CrB-type nickel monoboride, under uniaxial strain of -4.5% in the [010] direction by HSE (remark: without LO-TO splitting) → highest phonon wavenumber at q = 0 (without LO–TO splitting) 823 cm^-1
Freon 13 (CClF3) (space group No. 36), at a pressure of 6 GPa by MACE-MPA-0+D3(BJ) (machine-learned potential) (remark: without LO-TO splitting) → highest phonon wavenumber at q = 0 (without LO–TO splitting) 1073 cm^-1
delafossite CuInO2 (space group R-3m), +1% uniaxial strain along [0001] by r²SCAN (remark: without LO-TO splitting) → highest phonon wavenumber at q = 0 (without LO–TO splitting) 658 cm^-1 [experiment: unstrained CuInO2 (3-layer polytype, R-3m): highest zone-centre phonon 678 cm⁻¹ (powder, Raman)]
Al4NAs3 (space group No. 25) by r²SCAN (remark: without LO-TO splitting) → highest phonon wavenumber at q = 0 (without LO–TO splitting) 629 cm^-1
NaAg3TiS4 (space group No. 215) by MACE-MPA-0 (machine-learned potential) (remark: without LO-TO splitting) → highest phonon wavenumber at q = 0 (without LO–TO splitting) 332 cm^-1
CdZnSeTe (space group P3m1), -4.5% biaxial strain in the (0001) plane, other dimensions held by PET-MAD-S 1.6 (machine-learned potential) (remark: without LO-TO splitting) → highest phonon wavenumber at q = 0 (without LO–TO splitting) 246 cm^-1
CsBrI2 (space group No. 166) by vdW-DF-cx (remark: without LO-TO splitting) → highest phonon wavenumber at q = 0 (without LO–TO splitting) 146 cm^-1
PdPbS4 (space group No. 12) by r²SCAN+D3(BJ) (remark: without LO-TO splitting) → highest phonon wavenumber at q = 0 (without LO–TO splitting) 324 cm^-1